compound & space group & lab value & functional & mean atomic volume [Å^3/atom] \\
\hline
Fe$_{2}$NaF$_{6}$ & C2 & - & r2SCAN+U & 13 \\
Li$_{2}$NaN & P6$_{3}$/mmc & Li2NaN (Cmmm): volume = 13.53 Å³/atom (diffraction) & r2SCAN & 12 \\